C11H7NO2 (P-1): calculated and measured properties

### Volume
| source | value | notes |
|---|---|---|
| r²SCAN+rVV10 | 9.74 Å³/atom | calculated |
| lab | 10.18 Å³/atom | 123 K, diffraction |